Simulation summary

crystal	symmetry	system	functional	remark	result	experimental value
GaBNP	P-6m2	+1.6% uniaxial strain along [11-20]	PBE+D3(BJ)	-	mean strain normal to the load axis -0.300 %	-
GaScO3	R3c	-	PBEsol	-	electron effective mass 0.48 m_e	-
tetragonal BaNbSb2	I4/mmm, no. 139	-	PBEsol	-	theoretical density 6.803 g/cm³; average distance from each atom to its closest neighbor 3.023 Å; lattice constant a 4.217 Å; lattice parameter c 26.01 Å; ⟨d⟩ from the Nb site to its 8 NNs 2.915 Å	-
Cd3ZnS2Se2	P3m1	-	LDA	-	calculated smallest valence-to-conduction band gap at the same k-point 0.483 eV	-
rhombohedral Zr3Te2S	R32, no. 155	(0001) plane strained biaxially by +1.6%	PBE	without LO-TO splitting	highest phonon wavenumber at q = 0 (without LO–TO splitting) 242 cm^-1	-
hexagonal WSeTe	P-6m2, no. 187	-	HSE06@PBE	-	calculated bandgap 1.1 eV	-
cubic VGe3	Pm-3n, no. 223	ε_[111] = +1.6%, uniaxial	MACE-MPA-0 (machine-learned potential)	-	volume 16 Å³ per atom	-
PtMg2	Fm-3m	-	PBE	-	theoretical density 6.540 g/cm³; average distance from each atom to its closest neighbor 2.719 Å; lattice constant a 6.279 Å; ⟨d⟩ from the Mg site to its 4 NNs 2.719 Å	-
rhombohedral LiLaBr4	R-3m, no. 166	-	vdW-DF-C09	-	calculated smallest valence-to-conduction band gap at the same k-point 1.941 eV	-
tetragonal ordered Sc0.5In0.25Al0.25N	P4/mmm, no. 123	-	vdW-DF-cx	-	incompressibility 192 GPa	-
beta-LiVAsO5	-	ε_[100] = +0.75%, uniaxial	PBE	-	longest Li–neighbour distance in the first coordination sphere 2.253 Å; mean strain normal to the load axis -0.184 %	-
trigonal ZrSiC2	P3m1, no. 156	(0001) plane strained biaxially by -2%	PBEsol	-	lattice constant a 3.247 Å; lattice parameter c 11.18 Å; theoretical density 4.662 g/cm³; average distance from each atom to its closest neighbor 1.972 Å; shortest Zr–neighbor distance in the first coordination shell 2.084 Å; longest Zr–neighbour distance in the first coordination sphere 2.256 Å	-
cubic Co	Fm-3m, no. 225	-	PBE+rVV10L	-	Debye temperature from elastic constants 512.9 K	Debye temperature = 410 K (cubic)
monoclinic ordered MgGe0.5Si0.5N2	Pc, no. 7	-	PBEsol	-	electron effective mass 0.30 m_e	-
tetragonal ZrNb2CN2	I4/mmm, no. 139	biaxially strained by +3% in the (110) plane, cell otherwise fixed	PBEsol	-	electronic DOS in a window of about ±0.2 eV centered on the Fermi energy 0.424 states/eV per atom; strain energy Es 41.79 meV per atom; mean in-plane normal stress in the tension-positive convention 18.48 GPa	-
rhombohedral Na3Li4VO6	R3, no. 146	-	PBE+U	-	E_form -2.0 eV per atom	-
rock-salt TaC	Fm-3m, no. 225	-	LDA	without LO-TO splitting	highest phonon wavenumber at q = 0 (without LO–TO splitting) 568 cm^-1	-
BaSrHfZrO6	P42/mmc	-	MACE-MPA-0 (machine-learned potential)	-	volume 15 Å³ per atom	-
Ti2CrPt	Fm-3m	on the lattice of Ti2MoPt	LDA (VWN)	doubtful	electronic DOS in a window of about ±0.2 eV centered on the Fermi energy 0.379 states/eV per atom	-
monoclinic GeTi3O8	C2, no. 5	-	PBEsol	doubtful	hole conductivity effective mass (directional harmonic mean) 1.595 m_e	-
trigonal NbCr2CN2	P3m1, no. 156	constrained to the NbW2CN2 lattice	PBE	doubtful	average distance from each atom to its closest neighbor 2.174 Å; ⟨d⟩ from the Cr site to its 6 NNs 2.153 Å	-
tetragonal SrTiO3	P4mm, no. 99	biaxially strained by +1.6% in the (001) plane, cell otherwise fixed	r2SCAN	without LO-TO splitting	highest phonon wavenumber at q = 0 (without LO–TO splitting) 536 cm^-1	unstrained SrTiO3 (cubic perovskite, Pm-3m): highest zone-centre phonon = 546 cm⁻¹ (earlier experimental reports)
Ba2RuSnO6	P4/mmm	+1% uniaxial strain along [100]	revTPSS	-	magnetization M 0.2 Bohr magnetons per atom	-
trigonal ordered MoS1.5Te0.5	P3m1, no. 156	ε_[0001] = +3%, uniaxial	PBE+D3(BJ)	-	lattice constant a 3.228 Å; lattice parameter c 25.62 Å; theoretical density 5.970 g/cm³; average distance from each atom to its closest neighbor 2.460 Å; shortest Mo–neighbor distance in the first coordination shell 2.397 Å; longest Mo–neighbour distance in the first coordination sphere 2.708 Å	-
TaCrN2	Imm2	-	SCAN	-	E_form -0.9 eV per atom	-
HfSiO4	P2	-	HSE06	-	calculated smallest valence-to-conduction band gap at the same k-point 6.438 eV	-
trigonal ordered Sn0.25Ge0.75	P-3m1, no. 164	(0001) plane strained biaxially by +4.5%	PBEsol	-	volume 28 Å³ per atom	-
tetragonal ordered BeTe0.5S0.5	P-4m2, no. 115	-	PBE	-	E_form -0.6 eV per atom	-
tetragonal MgTaNbO6	P-421m, no. 113	ε_[001] = -1.6%, uniaxial	PBEsol	-	strain energy Es 2.966 meV per atom; stress along the uniaxial loading direction (positive for tension) -5.257 GPa	-
NaZnAs	P4/nmm	-	PBE+D3(BJ)	-	calculated smallest valence-to-conduction band gap at the same k-point 0.625 eV	-
cubic SrRuO3	-	at p = 10 GPa	r2SCAN	doubtful	volume 12 Å³ per atom	SrRuO3 (Pnma) at ambient pressure: volume = 12.08 Å³/atom (diffraction)
Ti2GeSiO8	C2/m	on the lattice of Sn2GeSiO8	LAK	-	electron effective mass 0.69 m_e	-